Simulation summary

harmonic phonons in HSE06 (as a correction to r2SCAN's) run on aluminium arsenate in Cmmm finished: lowest ω_opt(Γ) from HSE06 (< 0 if imaginary) = 185 1/cm, maximum HSE06 phonon frequency at Γ (no NAC) = 873 1/cm, lowest HSE06 phonon frequency among modes that double the primitive cell (negative if imaginary) = 150 1/cm, largest imaginary phonon frequency (HSE06, given as negative, 0 if none) = 0 1/cm, upper limit of the phonon spectrum calculated with HSE06 = 943 1/cm, average vibrational frequency calculated with the HSE06 hybrid functional = 497 1/cm
harmonic phonons in HSE06 (as a correction to r2SCAN's) run on lead zirconium oxide in Imma, element: Zr finished: lowest ω_opt(Γ) from HSE06 (< 0 if imaginary) = -73 1/cm, maximum HSE06 phonon frequency at Γ (no NAC) = 788 1/cm, phonon ω_min over cell-doubling q (HSE06, < 0 if imaginary) = -61 1/cm, largest imaginary phonon frequency (HSE06, given as negative, 0 if none) = -73 1/cm, upper limit of the phonon spectrum calculated with HSE06 = 788 1/cm
harmonic phonons in HSE06 (as a correction to r2SCAN's) run on LiO in C2/m, element: O finished: lowest ω_opt(Γ) from HSE06 (< 0 if imaginary) = 259 1/cm, maximum HSE06 phonon frequency at Γ (no NAC) = 562 1/cm, phonon ω_min over cell-doubling q (HSE06, < 0 if imaginary) = -174 1/cm, largest imaginary phonon frequency (HSE06, given as negative, 0 if none) = -174 1/cm, upper limit of the phonon spectrum calculated with HSE06 = 641 1/cm [expt.: LiO (P63/mmc): highest zone-centre phonon = 788 cm⁻¹ (powder, Raman)]
harmonic phonons in HSE06 (as a correction to r2SCAN's) run on α-tellurium dioxide in P4_12_12, element: O finished: lowest ω_opt(Γ) from HSE06 (< 0 if imaginary) = 56 1/cm, maximum HSE06 phonon frequency at Γ (no NAC) = 814 1/cm, phonon ω_min over cell-doubling q (HSE06, < 0 if imaginary) = 43 1/cm, largest imaginary phonon frequency (HSE06, given as negative, 0 if none) = 0 1/cm, upper limit of the phonon spectrum calculated with HSE06 = 833 1/cm, average vibrational frequency calculated with the HSE06 hybrid functional = 329 1/cm [expt.: highest zone-centre phonon = 784 cm⁻¹ (alpha-TeO2 tetragonal, single crystal, polarized Raman)]
harmonic phonons in HSE06 (as a correction to r2SCAN's) run on Pb3Ce4Zr3O20 in Pmm2, element: Zr finished: lowest ω_opt(Γ) from HSE06 (< 0 if imaginary) = -42 1/cm, maximum HSE06 phonon frequency at Γ (no NAC) = 674 1/cm, phonon ω_min over cell-doubling q (HSE06, < 0 if imaginary) = -64 1/cm, largest imaginary phonon frequency (HSE06, given as negative, 0 if none) = -64 1/cm, upper limit of the phonon spectrum calculated with HSE06 = 682 1/cm
harmonic phonons in HSE06 (as a correction to r2SCAN's) run on Be3SiO5 in P-1 finished: lowest ω_opt(Γ) from HSE06 (< 0 if imaginary) = 135 1/cm, maximum HSE06 phonon frequency at Γ (no NAC) = 1136 1/cm, phonon ω_min over cell-doubling q (HSE06, < 0 if imaginary) = 36 1/cm, largest imaginary phonon frequency (HSE06, given as negative, 0 if none) = 0 1/cm, HSE06 phonon cutoff frequency ω_max = 1202 1/cm, average vibrational frequency calculated with the HSE06 hybrid functional = 602 1/cm
harmonic phonons in HSE06 (as a correction to r2SCAN's) run on MgPd3O6 in Cmmm, element: Mg finished: lowest ω_opt(Γ) from HSE06 (< 0 if imaginary) = 152 1/cm, maximum HSE06 phonon frequency at Γ (no NAC) = 756 1/cm, phonon ω_min over cell-doubling q (HSE06, < 0 if imaginary) = 55 1/cm, largest imaginary phonon frequency (HSE06, given as negative, 0 if none) = 0 1/cm, upper limit of the phonon spectrum calculated with HSE06 = 781 1/cm, average vibrational frequency calculated with the HSE06 hybrid functional = 416 1/cm
harmonic phonons in HSE06 (as a correction to r2SCAN's) run on scheelite-type zirconium orthosilicate finished: lowest ω_opt(Γ) from HSE06 (< 0 if imaginary) = 202 1/cm, maximum HSE06 phonon frequency at Γ (no NAC) = 896 1/cm, phonon ω_min over cell-doubling q (HSE06, < 0 if imaginary) = 112 1/cm, largest imaginary phonon frequency (HSE06, given as negative, 0 if none) = 0 1/cm, HSE06 phonon cutoff frequency ω_max = 1028 1/cm, average vibrational frequency calculated with the HSE06 hybrid functional = 482 1/cm [expt.: highest zone-centre phonon = 887 cm⁻¹ (298 K, Raman)]
harmonic phonons in HSE06 (as a correction to r2SCAN's) run on calcium ferrite-type CaAl2O4 finished: lowest ω_opt(Γ) from HSE06 (< 0 if imaginary) = 146 1/cm, maximum HSE06 phonon frequency at Γ (no NAC) = 800 1/cm, phonon ω_min over cell-doubling q (HSE06, < 0 if imaginary) = 91 1/cm, largest imaginary phonon frequency (HSE06, given as negative, 0 if none) = 0 1/cm, upper limit of the phonon spectrum calculated with HSE06 = 813 1/cm, average vibrational frequency calculated with the HSE06 hybrid functional = 441 1/cm
harmonic phonons in HSE06 (as a correction to r2SCAN's) run on LAH in Cmmm finished: lowest ω_opt(Γ) from HSE06 (< 0 if imaginary) = 184 1/cm, maximum HSE06 phonon frequency at Γ (no NAC) = 1736 1/cm, lowest HSE06 phonon frequency among modes that double the primitive cell (negative if imaginary) = 108 1/cm, largest imaginary phonon frequency (HSE06, given as negative, 0 if none) = 0 1/cm, upper limit of the phonon spectrum calculated with HSE06 = 1811 1/cm, average vibrational frequency calculated with the HSE06 hybrid functional = 823 1/cm [expt.: LiAlH4 (P21/c): highest zone-centre phonon = 1837 cm⁻¹ (Raman)]
harmonic phonons in HSE06 (as a correction to r2SCAN's) run on CuSc3O5 in Pbam, element: Cu finished: lowest ω_opt(Γ) from HSE06 (< 0 if imaginary) = 58 1/cm, maximum HSE06 phonon frequency at Γ (no NAC) = 702 1/cm, phonon ω_min over cell-doubling q (HSE06, < 0 if imaginary) = 39 1/cm, largest imaginary phonon frequency (HSE06, given as negative, 0 if none) = 0 1/cm, upper limit of the phonon spectrum calculated with HSE06 = 710 1/cm, average vibrational frequency calculated with the HSE06 hybrid functional = 344 1/cm
harmonic phonons in HSE06 (as a correction to r2SCAN's) run on ZrSi2O6 in P-31m finished: lowest ω_opt(Γ) from HSE06 (< 0 if imaginary) = 210 1/cm, maximum HSE06 phonon frequency at Γ (no NAC) = 844 1/cm, phonon ω_min over cell-doubling q (HSE06, < 0 if imaginary) = 103 1/cm, largest imaginary phonon frequency (HSE06, given as negative, 0 if none) = 0 1/cm, HSE06 phonon cutoff frequency ω_max = 973 1/cm, average vibrational frequency calculated with the HSE06 hybrid functional = 505 1/cm
harmonic phonons in HSE06 (with PBEsol+U's Born charges) run on SrIrO3 in Cmcm, element: Sr finished: lowest ω_opt(Γ) from HSE06 (< 0 if imaginary) = 91 1/cm, maximum HSE06 phonon frequency at Γ (no NAC) = 730 1/cm, phonon ω_min over cell-doubling q (HSE06, < 0 if imaginary) = -22 1/cm, largest imaginary phonon frequency (HSE06, given as negative, 0 if none) = -22 1/cm, upper limit of the phonon spectrum calculated with HSE06 = 734 1/cm
harmonic phonons in HSE06 (as a correction to r2SCAN's) run on AlC2P in I-42d finished: lowest ω_opt(Γ) from HSE06 (< 0 if imaginary) = 356 1/cm, maximum HSE06 phonon frequency at Γ (no NAC) = 908 1/cm, lowest HSE06 phonon frequency among modes that double the primitive cell (negative if imaginary) = 237 1/cm, largest imaginary phonon frequency (HSE06, given as negative, 0 if none) = 0 1/cm, average vibrational frequency calculated with the HSE06 hybrid functional = 589 1/cm, HSE06 ratio of the top to the bottom of the first phonon gap (1 if gapless) = 1.06
harmonic phonons in HSE06 (with r2SCAN's Born charges) run on CaPd3O6 in Cmmm finished: lowest ω_opt(Γ) from HSE06 (< 0 if imaginary) = 149 1/cm, maximum HSE06 phonon frequency at Γ (no NAC) = 693 1/cm, phonon ω_min over cell-doubling q (HSE06, < 0 if imaginary) = 77 1/cm, largest imaginary phonon frequency (HSE06, given as negative, 0 if none) = 0 1/cm, upper limit of the phonon spectrum calculated with HSE06 = 723 1/cm, average vibrational frequency calculated with the HSE06 hybrid functional = 403 1/cm